Computed values

formula & space group & system & method & volume [A^3/atom] & observed \\
\hline
HfMoN$_{2}$ & P$\bar{6}$m2, No. 187 & - & PET-OMat-S (machine-learned potential) & 13 & - \\
BaSr2Ti3O9 & P-3m1 & - & MACE-MPA-0+D3(BJ) (machine-learned potential) & 12 & - \\
ordered Cd$_{0.5}$Zn$_{0.5}$O & R3m, No. 160 & under biaxial strain of +1% in the (0001) plane & PET-OMat-S (machine-learned potential) & 15 & - \\
Pb$_{2}$ZnS$_{3}$ & P$\bar{3}$m1, No. 164 & - & PET-MAD-S 1.6 (machine-learned potential) & 23 & - \\
lithium niobite (LiNbO$_{2}$) & - & under biaxial strain of +1% in the (0001) plane & DFT (r2SCAN) & 10 & unstrained LiNbO2 (P63/mmc): volume 9.66 Å³/atom (diffraction) \\
wurtzite aluminium antimonide & - & under biaxial strain of -1.5% in the (0001) plane & DFT (LDA) & 28 & unstrained AlSb (F-43m): volume 28.86 Å³/atom (diffraction) \\
disodium peroxide & P$\bar{6}$2m, No. 189 & under biaxial strain of -2.4% in the (11$\bar{2}$0) plane & DFT (LDA) & 11 & unstrained NaO (P-62m): volume 12.48 Å³/atom (diffraction) \\
ordered Hf$_{0.5}$Zr$_{0.5}$O$_{2}$ & Cmmm, No. 65 & under biaxial strain of +1% in the (001) plane & SevenNet-l3i5 (machine-learned potential) & 13 & - \\